Simulation summary

| Compound | Space group | System | measured | Method | Remark | Maximum zone-center phonon frequency (no LO-TO splitting) [cm^-1] |
|---|---|---|---|---|---|---|
| BiRuNb | F4̄3m | - | - | HSE06 hybrid DFT | without LO-TO splitting | 218 |
| Zn₃Hg₄CdS₈ | R3m | - | - | r2SCAN meta-GGA | without LO-TO splitting | 334 |
| HgCd₂Mg₂Te₅ | R3m | (0001) in-plane biaxial strain of -3.6%, no out-of-plane cell relaxation | - | PET-OMat-S (machine-learned potential) | without LO-TO splitting | 284 |
| CrB4 | Immm | -1.6% uniaxial strain along [100] | - | GGA-PBEsol | without LO-TO splitting | 977 |
| SiGe₁₃ | I4̄m2 | - | - | GGA-PBEsol | without LO-TO splitting | 387 |
| Al₂SSe₂ | Imm2 | - | - | PET-OMat-S (machine-learned potential) | without LO-TO splitting | 471 |
| HfMnBr₆ | R3̄ | - | - | r2SCAN meta-GGA | without LO-TO splitting | 210 |
| Mg2Ru3In | Cmmm | - | - | HSE06 hybrid DFT | without LO-TO splitting | 342 |
| wolframite InTaO4 | P2/c | +1% uniaxial strain along [010], other dimensions held | unstrained InTaO4 (P2/c): highest zone-centre phonon 829 cm⁻¹ (powder, Raman scattering) | r2SCAN meta-GGA | without LO-TO splitting | 811 |
| BaCo2F6 | P-31m | +1.6% uniaxial strain along [11-20] | - | MACE-MPA-0 (machine-learned potential) | without LO-TO splitting | 406 |
| scheelite zirconium germanate | - | (001) in-plane biaxial strain of +1.5%, no out-of-plane cell relaxation | unstrained ZrGeO4 (I41/a): highest zone-centre phonon 802 cm⁻¹ (powder, Raman spectroscopy) | PET-MAD-S 1.6 (machine-learned potential) | without LO-TO splitting | 751 |
| indium oxide | R3̄ | under +1.5% shear between [112̄0] and [11̄00] | In2O3 (Ia-3): highest zone-centre phonon 636 cm⁻¹ (at 10 K, by Raman spectroscopy, on a single crystal) | GGA-PBEsol | without LO-TO splitting | 588 |